{"compound": "rutile WO2", "space_group": "P42/mnm", "method": "LAK", "volume [Å³ per atom]": 11.2, "experiment": "WO2 (P21/c): volume 11.09 Å³/atom (diffraction)"}
{"compound": "KScSn₂O₆", "space_group": "No. 38", "system": "at a pressure of 8 GPa", "method": "PET-OMat-S+D3(BJ) (machine-learned potential)", "volume [Å³ per atom]": 12.8}
{"compound": "Ba2RuTaO6", "space_group": "P4/mmm", "method": "SevenNet-l3i5 (machine-learned potential)", "volume [Å³ per atom]": 13.8}
{"compound": "Li₂MnV₃O₈", "space_group": "No. 160", "system": "ε_[0001] = -1%, uniaxial", "method": "PBE", "volume [Å³ per atom]": 10.2}
{"compound": "CuVOTe", "space_group": "No. 129", "system": "under biaxial strain of +0.5% in the (001) plane", "method": "MACE-MPA-0 (machine-learned potential)", "volume [Å³ per atom]": 17.1}
{"compound": "RuCo3NiSi10", "space_group": "Imm2", "method": "MACE-MPA-0 (machine-learned potential)", "volume [Å³ per atom]": 13.5}
{"compound": "WV₃SeTe₇", "space_group": "No. 6", "system": "under biaxial strain of +0.5% in the (001) plane", "method": "rev-vdW-DF2", "volume [Å³ per atom]": 24.0}
{"compound": "Ni₃Cu₃Si₂", "space_group": "No. 25", "method": "PBEsol", "volume [Å³ per atom]": 10.9}
{"compound": "SrPbTi2O6", "space_group": "P4/mmm", "system": "-2.4% biaxial strain in the (001) plane", "method": "PBE", "volume [Å³ per atom]": 12.0}
{"compound": "CuPt-ordered InGaP₂", "space_group": "No. 160", "method": "LDA", "volume [Å³ per atom]": 22.5}
{"compound": "GaP", "space_group": "No. 166", "method": "r2SCAN", "volume [Å³ per atom]": 20.6, "experiment": "GaP (F-43m): volume 20.24 Å³/atom (diffraction)"}
{"compound": "Ca4Bi2O", "space_group": "I4/mmm", "system": "-3% uniaxial strain along [001]", "method": "PBEsol", "volume [Å³ per atom]": 25.4}
{"compound": "rocksalt RbF", "method": "r2SCAN", "volume [Å³ per atom]": 22.4, "experiment": "volume 22.43 Å³/atom (diffraction)"}
{"compound": "Cd₂MgZnS₂Se₂", "space_group": "No. 42", "system": "ε_[010] = -1.6%, uniaxial", "method": "PET-MAD-S 1.6 (machine-learned potential)", "volume [Å³ per atom]": 24.6}
{"compound": "rocksalt ZnO", "method": "rigid-ion Morse (force field)", "volume [Å³ per atom]": 9.1, "experiment": "ZnO (P63mc): volume 11.90 Å³/atom (298 K, diffraction)"}
{"compound": "Pb2SrTi3O9", "space_group": "Amm2", "method": "PBEsol", "volume [Å³ per atom]": 12.2}
{"compound": "HgZn₃Se₂Te₂", "space_group": "No. 25", "system": "ε_[100] = +0.5%, uniaxial", "method": "PBEsol", "volume [Å³ per atom]": 26.7}
{"compound": "wurtzite InAs", "space_group": "No. 186", "method": "LDA", "volume [Å³ per atom]": 27.5, "experiment": "InAs (F-43m): volume 27.79 Å³/atom (diffraction)"}
{"compound": "willemite-II Si3N4", "space_group": "I-43d", "system": "-1.5% uniaxial strain along [001]", "method": "non-SCC DFTB (tight binding)", "volume [Å³ per atom]": 9.5, "experiment": "unstrained Si3N4 (P63/m): volume 10.42 Å³/atom (diffraction)"}
{"compound": "BaPt₅", "space_group": "No. 191", "system": "under biaxial strain of -1.5% in the (0001) plane", "method": "r2SCAN", "volume [Å³ per atom]": 19.1}
{"compound": "δ-HfN", "method": "r2SCAN", "volume [Å³ per atom]": 11.5, "experiment": "volume 11.53 Å³/atom (diffraction)"}
{"compound": "TaNb6C7", "space_group": "R-3m", "system": "+2% uniaxial strain along [11-20]", "method": "PET-MAD-S 1.6 (machine-learned potential)", "volume [Å³ per atom]": 11.4}
{"compound": "GeTe", "space_group": "No. 72", "method": "LDA", "volume [Å³ per atom]": 34.0, "experiment": "GeTe (Fm-3m): volume 27.16 Å³/atom (diffraction)"}
{"compound": "Sb₂Te₃", "space_group": "No. 166", "system": "under biaxial strain of +2% in the (0001) plane", "method": "r²SCAN+D3(BJ)", "volume [Å³ per atom]": 33.3, "experiment": "unstrained Sb2Te3 (R-3m): volume 31.24 Å³/atom (diffraction)"}